crystal; space group; case; functional; remark; result; observed
LaRb2Cl5; Pnma; -; Boltzmann equation in r²SCAN; -; "Wigner coherence term as a fraction of the total lattice thermal conductivity at room temperature (r2SCAN, Boltzmann transport) 33.91 %; ratio of κL in the most conductive direction to that in the least conductive at room temperature (Boltzmann transport, r²SCAN) 1.53; worst-direction phonon thermal conductivity kph at room temperature (Boltzmann transport, r2SCAN) 0.46 W/(m K); r2SCAN average phonon linewidth-to-frequency ratio at room temperature 6.0 %; average lattice thermal conductivity at room temperature (r2SCAN) 0.552 W/(m K)"; -
CuLaOTe; P4/nmm; gap: HSE06, wavelength: 589, thickness: 500; an independent-particle absorption spectrum with spin-orbit coupling (r²SCAN, with HSE06's shift); -; "computed absorption onset offset E_onset − Eg including SOC 0.28 eV; real part of the complex refractive index at 589 nm including spin-orbit effects 3.02; optical birefringence at λ = 589 nm with spin-orbit interaction 0.159"; -
CaAlGeH; P4/nmm; -; r²SCAN; -; "crystal density 3.37 g/cm³; energy above the convex hull of competing phases 27 meV/atom; cohesive energy of the solid 3.51 eV per atom"; -
Hg2CdTe2Se; Cmc21; -; HSE06+D3; -; computed E_gap 0.56 eV; -
PtCs2F6; P-3m1; -; HSE06; -; computed minimum direct energy gap 4.98 eV; -
NaInW2O8; P2/c; -; r²SCAN; -; bulk modulus K 94 GPa; -
V4O13P2; P1; -; Boltzmann equation in r²SCAN+U; without scattering by spins; "lattice thermal conductivity anisotropy κ_max/κ_min at room temperature (r2SCAN+U, BTE) 1.43; minimum over directions of the lattice thermal conductivity κl at room temperature from Boltzmann transport using r2SCAN with a Hubbard U correction 6.05 W/(m K); κl,avg at room temperature from r²SCAN+U 7.20 W/(m K)"; -
LaBa5O6; C2/m; -; r²SCAN; -; E_form -2.83 eV per atom; -
AlB2; P6/mmm; -; PBEsol; -; net magnetic moment μ 0.00 μ_B/atom; -
AuCdO2 (-111) surface; P-1; -; r²SCAN; -; specific surface energy 0.71 J m⁻²; -
FeB-type HfSi; Pnma; -; r²SCAN+rVV10; -; atomic volume 16.8 Å3/atom; volume 16.97 Å³/atom (diffraction)
UMg2BaN4 (010) surface; Fmm2; -; r²SCAN; -; ionisation energy 3.42 eV; -
Cu3SeBr2; Imm2; -; r²SCAN with the coupling to phonons; -; electronic heat capacity coefficient γel (r2SCAN functional) 9.36 mJ/(mol K²); -
CdMgSi2P4; I-4; -; r²SCAN; -; "optical permittivity ε_opt 8.64; min. optical phonon freq. (Γ point) 92 cm-1; frequency of the highest optical mode at the Γ point (LO–TO splitting included) 512 cm-1"; -
Gd2GeO5; P21/c; -; r²SCAN; -; "G 48 GPa; E 126 GPa"; -
BeZnO2; I-42d; -; r²SCAN; -; electronic contribution to the dielectric constant from r2SCAN 3.58; -
Ni5Na4O10; P-1; -; r²SCAN+U; the magnetic order is undecided; net magnetic moment μ 0.00 μ_B/atom; -
tavorite LiMnPO5H; -; temperature: 300, mass of: Li, mass: 1.0; Boltzmann equation in r²SCAN, with Li's mass set to 1; -; "mean phonon Γ/ω at room temperature (r2SCAN BTE, atomic mass of one species altered) 2.00 %; share of κ_lat due to interband phonon tunnelling at room temperature (r2SCAN, Boltzmann equation, mass substitution on one element) 5.08 %; four-phonon contribution to the total scattering rate of heat-carrying phonons at room temperature with one element's mass modified (BTE, r2SCAN) 9.4 %; mean free path Λ50 at which the normalized cumulative κ_lat reaches 0.5 (r²SCAN BTE, one element's mass modified, T = 300 K) 31.9 nm"; -
In2MgTe4; I-4; -; r²SCAN; -; "a-axis lattice thermal conductivity at room temperature (r2SCAN, phonon BTE) 2.77 W/(m K); κ_lat,b (300 K, BTE, r2SCAN) 2.77 W/(m K); κL along c at room temperature (r2SCAN-BTE) 3.61 W/(m K); phonon MFP at 50% of cumulative κL at room temperature from the Boltzmann transport equation with r2SCAN 74.9 nm; average LTC at room temperature excluding isotope scattering, from r2SCAN Boltzmann transport calculations 3.10 W/(m K); relative weight of four-phonon processes in the scattering of heat-conducting phonons at room temperature (r2SCAN Boltzmann transport) 11.0 %"; -
A15 AlMo3; -; -; r²SCAN; -; atomic volume 15.1 Å3/atom; -
Ag4Au4Sn; I4/mmm; -; r²SCAN+rVV10; -; "a-axis plasma frequency 6.76 eV; plasma frequency along the b axis 6.76 eV; ωp,c 7.54 eV; intraband plasma frequency maximised over crystal directions 7.54 eV"; -
TaCrO4 (100) surface; I41md; -; r²SCAN+rVV10; -; ionisation energy 6.49 eV; -
chalcopyrite GaCuTe2; -; -; Boltzmann equation in r²SCAN; -; "Wigner coherence term as a fraction of the total lattice thermal conductivity at room temperature (r2SCAN, Boltzmann transport) 1.30 %; ratio of κL in the most conductive direction to that in the least conductive at room temperature (Boltzmann transport, r²SCAN) 1.00; r2SCAN phonon thermal conductivity κph in the direction of poorest heat conduction at room temperature 11.82 W/(m K); mean phonon Γ/ω at room temperature (r2SCAN BTE) 1.00 %; BTE-calculated mean phonon thermal conductivity κph at room temperature using the r²SCAN functional 11.83 W/(m K)"; thermal conductivity 8 W/(m K) (polycrystal, 295 K, laser flash with Dulong-Petit heat capacity)
SrGe2; I41/amd; (213) surface; r²SCAN; -; vacuum work function 3.13 eV; -
V3InO8; P1; -; r²SCAN+U; without LO-TO splitting; highest Γ-point phonon frequency 952 cm-1; -
NbPd7; C2/m; (110) surface; r²SCAN; -; vacuum work function 4.70 eV; -
Sc2HfN3; Immm; -; r²SCAN; -; "minimum ħω_p over polarizations 5.66 eV; second-largest principal plasma energy ħω_p as a fraction of the largest 0.98; solar absorption efficiency of a flat surface 37 %; daylight transmittance at a film thickness of 10 nm 95 %; plasmonic figure of merit −ε′/ε″ at 633 nm 2.71; optical reflectivity at a wavelength of 633 nm 71 %"; -
NiCaSi2O6 clinopyroxene; -; -; r²SCAN+U, with HSE06's ε∞; -; frequency of the highest optical mode at the Γ point (LO–TO splitting included) 1128 cm-1; -
MgAuO2; Cmmm; -; HSE06 with spin-orbit coupling; -; "signed inversion gap at the HSE06 level (positive if normal, negative if inverted) 1.31 eV; HSE06+SOC band gap 0.35 eV; HSE06 topological band gap 0.00 eV"; -
La4Ba3O9; R3; -; r²SCAN; -; net magnetic moment μ 0.00 μ_B/atom; -
Ca2CdAs2; Cmc21; -; HSE06; -; computed minimum direct energy gap 1.57 eV; band gap 1.0 eV (UV/vis absorption)
Tl4MgI6; Im-3m; -; r²SCAN+rVV10; -; E_form -0.78 eV per atom; -